At the r2SCAN level, Au6BaSi8 (R-3) shows an a of 9.019 Å and a unit-cell parameter c of 12.26 Å.

According to r2SCAN, In3Au3Pd2 (P31m) has an a of 7.238 Å and a unit-cell parameter c of 3.247 Å.

According to r2SCAN, a Ti dopant on a vanadium site (Ti_V) (site 2 of 2) in AuV4C2S (P-6m2) (1 out of 16) has an a of 3.050 Å, a unit-cell parameter c of 11.80 Å, a doped-site bond distance d_avg, averaged over the 3 nearest neighbours of 2.092 Å and a change in cell volume per atom of 0.720 %.

According to r2SCAN, Al5Ge (Cmmm) has an a of 4.065 Å, a length of lattice vector b of 12.18 Å and a unit-cell parameter c of 3.940 Å.

At the r2SCAN level, F substituting for O (next to 2 Hf, 1 Mg and 1 Zn) in MgZnHfO4 (Imma) (1 in 16) shows an a of 6.083 Å, a length of lattice vector b of 6.209 Å, a unit-cell parameter c of 8.735 Å, a doped-site bond distance d_avg, averaged over the 4 nearest neighbours of 2.245 Å and a change in cell volume per atom of 1.397 %.

At the r2SCAN level, an Ir dopant on a Cu site (Ir_Cu) in B2 CuPd (1 out of 16) shows an a of 2.988 Å, a doped-site bond distance d_avg, averaged over the 8 nearest neighbours of 2.625 Å and a change in cell volume per atom of 0.843 %.

According to r2SCAN, MgHf4N5 (I4/m) has an a of 7.092 Å, a unit-cell parameter c of 4.470 Å, a mass density of 11.94 g/cc, an average nearest-neighbor distance of 2.223 Å and an average distance between Hf and its 6 nearest neighbours of 2.244 Å.

According to r2SCAN, an Au dopant on a Zn site (Au_Zn) in Zn2Pt2La (I4/mmm) (1 out of 10) has an a of 4.041 Å, a unit-cell parameter c of 11.98 Å, a doped-site bond distance d_avg, averaged over the 8 nearest neighbours of 2.794 Å and a change in cell volume per atom of 0.759 %.

According to r2SCAN, a C dopant on a N site (C_N) (next to 4 Ti and 2 Zr) in Ti3Zr2HfN6 (P2/m) (1 out of 12) has an a of 5.429 Å, a length of lattice vector b of 3.138 Å, a unit-cell parameter c of 7.684 Å, a doped-site bond distance d_avg, averaged over the 6 nearest neighbours of 2.176 Å and a change in cell volume per atom of 0.637 %.

According to r2SCAN, N substituting for S in LaAuS2 (Pnnm) (1 in 16) has an a of 6.281 Å, a length of lattice vector b of 7.300 Å, a unit-cell parameter c of 4.385 Å, an average distance from the dopant site to its nearest neighbor of 2.074 Å and a change in cell volume per atom of -2.367 %.

At the r2SCAN level, a Pb dopant on an In site (Pb_In) (site 2 of 4) in Ga2In4AsSb5 (P3m1) (1 out of 12) shows an a of 4.491 Å, a unit-cell parameter c of 22.20 Å, a doped-site bond distance d_avg, averaged over the 4 nearest neighbours of 2.921 Å and a change in cell volume per atom of 0.950 %.

According to HSE06, Ge2HfTiO6 (R3m) has an a of 5.618 Å, a unit-cell parameter c of 14.36 Å, a mass density of 5.936 g/cc, an average nearest-neighbor distance of 1.929 Å and a shortest interatomic distance of 1.874 Å.

At the PBEsol level, Ca4LiB3N6 (Im-3m) shows an a of 7.045 Å. Measurements on it find a = 7.115 Å (X-ray diffraction).

At the r2SCAN level, a Se dopant on an In site (Se_In) in delafossite silver indium oxide (1 out of 7) shows an a of 3.293 Å, a unit-cell parameter c of 19.13 Å, a doped-site bond distance d_avg, averaged over the 6 nearest neighbours of 2.113 Å and a change in cell volume per atom of 1.507 %.

According to r2SCAN, Hf substituting for Cd in Ag2CdSiS4 (Pmn21) (1 in 4) has an a of 7.717 Å, a length of lattice vector b of 7.000 Å, a unit-cell parameter c of 6.602 Å, a doped-site bond distance d_avg, averaged over the 4 nearest neighbours of 2.454 Å and a change in cell volume per atom of 0.199 %.

According to HSE06, SnCu2Tl2Se4 (Fmm2) has an a of 11.21 Å, a length of lattice vector b of 11.94 Å, a unit-cell parameter c of 6.831 Å, a mass density of 7.050 g/cc, an average nearest-neighbor distance of 2.685 Å and a shortest interatomic distance of 2.429 Å.